First-principles data

* BaSb2F12 (P-1, No. 2), scheme: MBD-FI, parts: layers: HSE06+MBD-FI (on r²SCAN+rVV10's structures) exfoliation energy in HSE06+MBD-FI 7.0 meV/Å²
* Mg3Sb2S (P-6m2, No. 187): rev-vdW-DF2 energy of formation -0.51 eV per atom
* BiCu(CO3)2 (P63/mmc): r²SCAN+rVV10 volume 14.3 Å³ per atom
* Sr2SiS4 (P21/m): the learned potential PET-MAD, at its own relaxed structure and not DFT's volume in a learned potential, at its own relaxed structure 24.55 Å³ per atom, formation energy in a learned potential, at its own relaxed structures -1.824 eV per atom, energy above rivals in a learned potential, at its own relaxed structures -55 meV per atom
* Nb2SiO5 (P-1, No. 2): r2SCAN net moment 0.00 μB per atom
* CoWO3(BO3) (P1, No. 1): r²SCAN+U volume 10.1 Å³ per atom
* MnPdSb6 (C2/m): r²SCAN+rVV10 volume 26.3 Å³ per atom
* W4MnSi2 (Cmme, No. 67): r2SCAN density 14.38 g/cm³, energy above competing phases -5 meV/atom, cohesive energy 6.53 eV/atom, states at Fermi level 0.40 per eV per atom
* Cu2NiWS5 (P2_1/m, No. 11): r²SCAN+rVV10 net moment 0.00 μB per atom
* rocksalt CaS: diffusion Monte Carlo on cohesion (with LDA's fixed nodes) cohesive energy by diffusion Monte Carlo 4.83 eV per atom [experiment: cohesive energy = 224.1 kcal/mol (experimental atomization energy per formula unit)]
* TiVS2 (P-3m1, No. 164): r2SCAN largest atomic moment 2.14 μB, magnetisation 0.00 T, size of the spin polarisation at Fermi level 0.00 %, lead of parallel spins over the best other order -131 meV per magnetic atom
* SrSc2O2 (C2/m, No. 12): r2SCAN volume 21.4 Å³ per atom
* Li7SbS2 (Imm2, No. 44): r²SCAN+rVV10 bulk modulus 34 GPa
* CrSi2O5 (C2/m, No. 12): r²SCAN+U+rVV10 shear modulus 23 GPa, Young's modulus 56 GPa
* Na2NbSe3 (P-31m, No. 162): r²SCAN+rVV10 volume 22.6 Å³ per atom
* Zr2(CN2)N2 (Immm, No. 71): r2SCAN energy of formation -1.26 eV per atom
* Hf5ZrNb2Mn11 (Pm): r2SCAN shear modulus 81 GPa, Young's modulus 191 GPa
* TiNb2O4 (Cm, No. 8): r²SCAN+U computed band gap 0.00 eV
* Co2IrSn (R-3m, No. 166): r2SCAN (remark: the magnetic order is undecided) largest atomic moment 2.10 μB, magnetisation 0.74 T, size of the spin polarisation at Fermi level 50 %, lead of parallel spins over the best other order 0.0 meV per magnetic atom
* V2O5 (C2/c, No. 15): r²SCAN+rVV10 volume 13.7 Å³ per atom [experiment: V2O5 (Pmmn): volume = 12.91 Å³/atom (diffraction)]
* FeCN3H6S2 (C2/c, No. 15): r²SCAN+rVV10 energy of formation -0.37 eV per atom
* Li23Mg6V3N16 (I-43m, No. 217), (211) slab: r2SCAN surface energy 0.77 J/m²
* Cu2Ni2O5 (P3m1, No. 156): r²SCAN+U density 6.00 g/cm³, energy above competing phases 134 meV/atom, states at Fermi level 0.34 per eV per atom
* InGaSb4 (Cmc21): r²SCAN+rVV10 energy of formation -0.05 eV per atom